First-principles data

gas-phase dissociative ionization e⁻ + Zr(vinyl)4 → Zr(vinyl)3 + C2H3⁺ + 2 e⁻ / ωB97M-V//ωB97X-D3(BJ) (remark: not checked against measurements) / thermochemical threshold energy at 0 K: 11.69 eV
N-doped amorphous Ga-Zn-O (one N_O, Ga:Zn = 1:5) / r2SCAN (remark: a learned potential made the glass; not checked against measurements, and a related check on crystals missed; a single hole may be bound too weakly) / standard deviation over sites of the transition level (+1/0): 0.50 eV / standard deviation over sites of the transition level (0/-1): 0.28 eV / standard deviation over sites of the transition level above valence band (+1/0): 0.52 eV / standard deviation over sites of the transition level above valence band (0/-1): 0.29 eV
fcc Rh symmetric tilt Σ5 (210)/[001] GB with Zn solute, substitutional at the most open Rh site, one solute per 0.81 nm² / r2SCAN (remark: this method missed its lab check) / segregation energy from a substitutional site in bulk Rh (negative if bound): -0.10 eV
Ru(0001) (bare) versus SiOCH, represented by methylated amorphous SiO2 with 2.8 Si–CH3 and 1.4 OH per nm², initial uptake of tricarbonyl(2,3-dimethylbutadiene)ruthenium after the inhibitor aniline (100 Pa; a layer with a one-molecule gap in each cell wherever it stays), at 10 Pa precursor / transition-state theory on r²SCAN+rVV10 (no better than guessing on published processes) (remark: this method missed its lab check on sticking probabilities; first steps on ideal surfaces, not a film's selectivity; one patch of a glass that a learned potential made; the slab may have a lower form; this approach missed its lab check on selectivity; uptake on Ru(0001) may be too high; uptake on SiOCH is rough) / log10 of the uptake rate on Ru(0001) over that on SiOCH (150 °C): 13.3
gaseous Ru(C6H6)(tmm), 10 Pa in 100 Pa of N2, tmm: trimethylenemethane / unimolecular rate theory on ωB97M(2)//PBE0-D3(BJ) (remark: the same calculation in ωB97M-V missed its lab check on main-group rates; far from the other functionals) / log10 of an upper bound on the total one-step unimolecular decomposition rate in s⁻¹ (100 °C): -28.7 / log10 of an upper bound on the total one-step unimolecular decomposition rate in s⁻¹ (200 °C): -18.7 / log10 of an upper bound on the total one-step unimolecular decomposition rate in s⁻¹ (300 °C): -12.2 / log10 of an upper bound on the total one-step unimolecular decomposition rate in s⁻¹ (400 °C): -7.6 / temperature at which an upper bound on the total one-step unimolecular decomposition rate reaches 0.01 s⁻¹: 585 °C
vapor-phase ligand metathesis of WOCl4 with SiH2Cl2 giving WH(O)Cl3 and SiHCl3 / ωB97X-D3(BJ) / reaction entropy at 298 K and 1 bar: 13.4 J/(mol K) / zero-point contribution to the reaction enthalpy: 0.7 kJ/mol
EuGe2-type strontium digermanide / r2SCAN / lattice constant a: 4.124 Å / lattice constant c: 5.164 Å [experiment: a = 4.104, c = 5.165 Å (experimental value quoted from Evers et al.)]
clean Ru(0001), reaction Ru(C6H6)(chd) → C12H13Ru* + H* (by C-H scission; Ru(C6H6)(chd) = (benzene)(1,3-cyclohexadiene)ruthenium) at a full inhibitor layer of butanethiol (bound by BuSH → C4H9S* + ½ H2; 5.7 per nm²), less one molecule per cell,, cell footprint 1.57 nm², gas pressure set to 10 Pa / transition-state theory on r²SCAN+rVV10 (remark: not checked against measurements; an unconfirmed saddle; assumes that the H is carried off; with estimated vibrations) / log10 of the net rate per site in s⁻¹, ignoring competing reactions (150 °C): -8.6 / log10 of the net rate per site in s⁻¹, ignoring competing reactions (250 °C): -7.2 / log10 of the net rate per site in s⁻¹, ignoring competing reactions (350 °C): -6.2
a-Si4O5N2, reaction Si-N + NH3 → Si-NH2 + H-N of one molecule with one Si-N bond, one typical site, r(Si–N) = 1.76 Å, CN of attacked Si = 3 O + 1 N, CN of leaving N = 3 Si, θ(Si–N–Si) = 111°, 119° from the reacting bond / PBE0-D3(BJ) on r²SCAN+rVV10 geometries (remark: not checked against measurements; a learned potential made the glass) / energy of the molecule beside the bond before it reacts (relative to the free gas and the empty glass): -0.04 eV
tetragonal HfVSi [P4/nmm, no. 129], after r2SCAN structural relaxation / HSE06 / product ρλ of resistivity and mean free path (constant mean free path, along a): 13.5 ×10⁻¹⁶ Ω m² / product ρλ of resistivity and mean free path (constant mean free path, along c): 30.7 ×10⁻¹⁶ Ω m² / product ρλ of resistivity and mean free path (constant mean free path, from the conductivity's mean over directions): 16.6 ×10⁻¹⁶ Ω m²
B1 magnesia, V_Mg, charge +2, spin 2, about D4h symmetry, nucleus: O with 6 Mg at 2.08 to 2.14 Å, 2.94 Å from the atom with the most spin, mean of 8 alike / HSE06 (remark: HSE06, which gave the structure, may spread the hole too far) / isotropic ¹⁷O hyperfine coupling a: -0.52 MHz / axial ¹⁷O hyperfine coupling b (A∥ = a + 2b): -1.35 MHz / quadrupole coupling eQVzz/h of ¹⁷O: -0.73 MHz / field-gradient asymmetry η: 0.53 / net spin on the atom (in its Voronoi cell): 0.029 electrons / net p spin on the atom (in its PAW sphere): 0.027 electrons
gaseous SiI(OMe)3, name: iodotrimethoxysilane / ωB97M-V//ωB97X-D3(BJ) (remark: not checked against measurements; the ion is at best metastable) / adiabatic electron affinity: -0.10 eV / anion vertical detachment energy: 2.05 eV